At the SOGGA level, CsScCdS3 (Cmcm) shows an atomic volume of 25 Å^3/atom.

At the DFT (PBEsol) level, In2AsP (P4/mmm) (3 + 3 superlattice) shows a K$_{0}$ of 78 GPa.

At the r2SCAN meta-GGA level, 2H-gallium arsenide shows a lattice parameter a of 3.993 Å, a c lattice constant of 6.589 Å, a ρ of 5.279 g/cm^3, an average nearest-neighbor distance of 2.451 Å and an average distance between As and its 4 nearest neighbours of 2.454 Å. In the lab, GaAs (P63mc) shows a = 3.989, c = 6.564 Å (powder). In the lab, GaAs (F-43m) shows a density of 5.3161 g/cm³ (298 K, given as specific gravity).

At the MACE-MPA-0 (machine-learned potential) level, Sr4SbBiO (I4mm) shows an atomic volume of 32 Å^3/atom.

At the optB88-vdW level, NbRuCoAl (F$\bar{4}$3m) shows a net magnetic moment μ of 0.2 Bohr magnetons per atom.

At the SevenNet-0 (machine-learned potential) level, YLu (P$\bar{6}$m2) (SL with (m, n) = (3, 3)) (remark: doubtful: it relaxed to a cell whose proportions differ from the given one's by over 8%) shows an E$_{f}$ of 0.0 eV per atom.

According to r2SCAN meta-GGA, TaNiP (Pnma) has a calculated bandgap of 0.0 eV.

At the DFT-LDA level, Mg2YLuAu4Zn4 (P2/m) (1 + 1 superlattice) shows a DOS within ~0.4 eV of E$_{F}$ of 0.438 states/eV per atom.

According to DFT (PBEsol), rhodium silicide (Pnma) has an E$_{f}$ of -0.9 eV per atom. When RhSi (P213) is measured, the formation enthalpy is -122.17 kJ/mol.

According to r2SCAN meta-GGA, NbW$_{3}$ (Immm) has a lattice parameter a of 3.192 Å, a lattice constant b of 4.520 Å, a c lattice constant of 9.058 Å, a ρ of 16.38 g/cm^3, an average nearest-neighbor distance of 2.754 Å and an average distance between Nb and its 8 nearest neighbours of 2.779 Å.

At the DFT-LDA level, NbMo$_{2}$Co$_{3}$ (P$\bar{6}$m2) (remark: doubtful: it includes the strain energy of another functional's geometry) shows an E$_{f}$ of 0.2 eV per atom.

According to HSE06+D3(BJ), ordered Ta$_{0.5}$Nb$_{0.5}$S$_{2}$ (R3m) (SL with (m, n) = (2, 2)) has a DOS within ~0.4 eV of E$_{F}$ of 0.428 states/eV per atom.

According to rev-vdW-DF2, a 2D sheet of indium suboxide (bilayer, 180° twist, In above subsurface In) has an E$_{vac}$ − E$_{F}$ of 4.5 eV.

According to DFT (PBEsol), BaCrNiAs$_{2}$ (I$\bar{4}$m2) has a calculated bandgap of 0.0 eV.

At the PET-OMAD-S (machine-learned potential) level, HfZrSiGeSe$_{8}$ (I$\bar{4}$) (SL with (m, n) = (1, 1)) shows an elastic modulus C$_{44}$ of 16.09 GPa, a highest Gamma-point phonon wavenumber of the calculated cell of 346.7 cm-1, a polycrystalline Poisson's ratio ν (Hill average) of 0.363, an isotropic aggregate V$_{P}$ of 4.285 km s⁻¹, a shear sound speed (polycrystalline) of 1.989 km s⁻¹ and a Θ$_{D}$ (elastic) of 238.5 K.

According to DFT (PBEsol), CoPdB$_{2}$ (Pmc2$_{1}$) (SL with (m, n) = (1, 1)) has a DOS within ~0.4 eV of E$_{F}$ of 0.497 states/eV per atom, a VRH shear modulus G of 90.85 GPa, a VRH Young's modulus of 244.2 GPa, a highest Gamma-point phonon wavenumber of the calculated cell of 790.1 cm-1, a polycrystalline Poisson's ratio ν (Hill average) of 0.344 and an isotropic aggregate V$_{P}$ of 6.631 km s⁻¹.

At the DFT-LDA level, Li4AgAuSb2 (P-4m2) (2 + 2 superlattice) shows an atomic volume of 17 Å^3/atom.

According to PBEsol+DMFT, CdRu$_{2}$P (Cmcm) has a calculated bandgap of 0.0 eV.

At the PET-OMat-S+D3(BJ) (machine-learned potential) level, Cs1 Cu3 K1 P2 Rb1 (R-3m) (periodic 2/2 multilayer) shows an E$_{f}$ of -0.2 eV per atom.

According to DFT (PBEsol), Zn$_{4}$S$_{2}$TeSe (I$\bar{4}$) (SL with (m, n) = (1, 1)) has an average electron effective mass of 0.12 m₀.

According to MACE-MPA-0 (machine-learned potential), NbGeO$_{4}$ (Cmmm) (SL with (m, n) = (1, 1)) has an atomic volume of 11 Å^3/atom.

At the DFT (PBEsol) level, CsKCeI$_{5}$Br (Cm) (SL with (m, n) = (2, 2)) shows an E$_{f}$ of -1.6 eV per atom.

According to BLYP, RuSb (Pnma) has a DOS within ~0.4 eV of E$_{F}$ of 0.870 states/eV per atom.

According to r2SCAN meta-GGA, FePtMn$_{2}$Ni$_{4}$ (Amm2) has a net magnetic moment μ of 1.7 Bohr magnetons per atom.

According to DFT (PBEsol), ordered Nb$_{2}$Se$_{1.5}$S$_{1.5}$ (Pm) (SL with (m, n) = (1, 1)) (remark: doubtful: the cell's symmetry or starting geometry may have kept it from a lower structure) has a DOS within ~0.4 eV of E$_{F}$ of 0.459 states/eV per atom.

At the r2SCAN meta-GGA level, Ga$_{2}$Al$_{2}$N$_{3}$P (R3m) shows a DOS within ~0.4 eV of E$_{F}$ of 0.078 states/eV per atom.

According to MACE-MPA-0+D3(BJ) (machine-learned potential), wurtzite InP (P63mc) has an elastic modulus C$_{44}$ of 25.90 GPa, a polycrystalline Poisson's ratio ν (Hill average) of 0.320, an empirical-model Hv of 4.221 GPa, an isotropic aggregate V$_{P}$ of 4.752 km s⁻¹, a shear sound speed (polycrystalline) of 2.445 km s⁻¹ and a Θ$_{D}$ (elastic) of 275.6 K. When InP (F-43m) is measured, the Poisson's ratio is 0.36, the Knoop hardness is 5.4 GPa, the longitudinal speed of sound is 5.13 km/s and the Debye temperature is 321 K. When InP (zincblende, F-43m) is measured, the transverse speed of sound is 3.103 km/s (300 K, one of two shear modes).

According to SevenNet-l3i5 (machine-learned potential), PbSiGe$_{6}$C$_{2}$ (Pmm2) (SL with (m, n) = (2, 2)) has an E$_{f}$ of 0.4 eV per atom.

According to optPBE-vdW, NbVTe4 (P-3m1) (1 + 1 superlattice) has a calculated bandgap of 0.0 eV.

According to PBEsol+SOC, Ti4ZnRh (P4/nmm) (2 + 2 superlattice) has a DOS within ~0.4 eV of E$_{F}$ of 0.756 states/eV per atom.

According to MACE-MPA-0 (machine-learned potential), MoWPt2Pd2 (Pmm2) (1 + 1 superlattice) has a K$_{0}$ of 270 GPa.

According to DFT-LDA, Mn$_{2}$Co$_{2}$SiGe (P$\bar{6}$m2) (SL with (m, n) = (1, 1)) has an E$_{f}$ of -0.3 eV per atom.